Calculated properties

Cr$_2$SiO$_4$ (Fddd) | PBE+D3 (remark: D3 may have made this false) | spin moment of Cr: 2.60 μB
Ca$_3$Cr$_2$Si$_3$O$_{12}$ (Ia-3d) | BLYP | spin moment of Cr: 2.42 μB
CrCl2 (Pnnm) | rev-vdW-DF2 | spin moment of Cr: 3.30 μB [lab value: ordered moment 3.86 μB (distorted rutile, for Cr)]
spinel MgCr$_2$O$_4$ | revPBE+D3 | spin moment of Cr: 2.35 μB [lab value: ordered moment 2.63 μB (for Cr, 4.2 K)]
rutile-type CrO$_2$ | revPBE | spin moment of Cr: 1.79 μB
NaCrSi$_2$O$_6$ pyroxene | MS2 | spin moment of Cr: 2.37 μB [lab value: ordered moment 2.3 μB (for Cr)]
HgCr2Se4 (Fd-3m) | revPBE | spin moment of Cr: 2.90 μB [lab value: ordered moment 3 μB (for Cr, 2 K, saturation magnetization per Cr ion)]
Cr$_2$GaC (P6$_3$/mmc) | BLYP | spin moment of Cr: 0.81 μB
rhombohedral CrBr$_3$ | PBE+D3 (remark: D3 may have made this false) | spin moment of Cr: 2.77 μB [lab value: ordered moment 2.74 μB (for Cr, extrapolated to 0 K, by neutron diffraction, on a powder)]
monoclinic CrCl$_3$ | RPBE | spin moment of Cr: 2.72 μB [lab value: CrCl3 (R-3): ordered moment 2.86 μB (for Cr, at 5.5 K, by neutron diffraction, on a single crystal)]
Cr2N (P-31m) | r2SCAN+D3 | spin moment of Cr: 1.93 μB
spinel CdCr$_2$S$_4$ | r2SCANh | spin moment of Cr: 2.85 μB [lab value: ordered moment 3 μB (normal cubic spinel, single crystal, for Cr, 2 K, SQUID magnetometry)]
A15 Cr$_3$Ga | DFT (PBEsol) | spin moment of Cr: 0.00 μB
cubic CrN | revTPSS | spin moment of Cr: 2.10 μB [lab value: ordered moment 2.4 μB (for Cr, in the orthorhombic phase below the Néel point, by neutron diffraction)]
YCrO4 (I41/amd) | rVV10 | spin moment of Cr: 0.74 μB
mcconnellite (CuCrO$_2$) | MS2 | spin moment of Cr: 2.35 μB [lab value: ordered moment 2.8 μB (single crystal, for Cr, 5 K, neutron diffraction)]
CrB (Cmcm) | BLYP | spin moment of Cr: 0.00 μB
spinel ZnCr$_2$S$_4$ | BEEF-vdW | spin moment of Cr: 2.77 μB
L12 CrPt3 (Pm-3m) | r2SCAN+D3 | spin moment of Cr: 3.04 μB | spin moment of Pt: 0.06 μB [lab value: ordered moment 2.88 μB (for Cr, polarized neutron diffraction), ordered moment 0.27 μB (Cu3Au (L1_2) type, for Pt, 298 K, antiparallel to Cr moment, neutron diffraction)]
Cr$_5$B$_3$ (I4/mcm) | vdW-DF-cx | spin moment of Cr: 0.00 μB
PdCrO2 (R-3m) | r2SCANh | spin moment of Cr: 2.39 μB [lab value: ordered moment 2.2 μB (delafossite, single crystal, for Cr, 2 K, single-crystal neutron diffraction)]
Sc3CrO6 (R-3) | r2SCAN+D3 | spin moment of Cr: 2.42 μB
C15 ZrCr$_2$ | revTPSS | spin moment of Cr: 0.00 μB
spinel ZnCr$_2$Se$_4$ | r2SCAN meta-GGA | spin moment of Cr: 2.91 μB [lab value: ordered moment 3 μB (for Cr, 4.2 K)]